Simulation summary

r²SCAN+rVV10 run on Fe2CsSe3 in #63 finished: atomic volume = 27.5 A^3/atom
r2SCAN meta-GGA run on Ba2H3I in #164 finished: atomic volume = 23.8 A^3/atom
r²SCAN+U run on Na3MnF6 in P21/c finished: atomic volume = 12.4 A^3/atom; vs experiment: volume 12.55 Å³/atom (diffraction)
r2SCAN meta-GGA run on PtLi8O6 in #148 finished: atomic volume = 8.4 A^3/atom
r2SCAN meta-GGA run on Cr4FeCuSe8 in #216 finished: atomic volume = 20.4 A^3/atom
r²SCAN+rVV10 run on SnHgAg2Te2S2 in #42 finished: atomic volume = 28.6 A^3/atom
r2SCAN meta-GGA run on ordered Sr0.25Ca0.75O in #221 finished: atomic volume = 14.7 A^3/atom
r²SCAN+U run on ZnCoPO5H in #2 finished: atomic volume = 11.8 A^3/atom
r2SCAN meta-GGA run on BaNb2O11P2 in #167 finished: atomic volume = 13.8 A^3/atom
r²SCAN+rVV10 run on Mn3Si2Te6 in #163 finished: atomic volume = 27.4 A^3/atom
r2SCAN meta-GGA run on pyrochlore Ti2Ho2O7 finished: atomic volume = 11.6 A^3/atom
r²SCAN+rVV10 run on Nd2TeS2 in #164 finished: atomic volume = 28.7 A^3/atom; vs experiment: volume 28.33 Å³/atom (diffraction)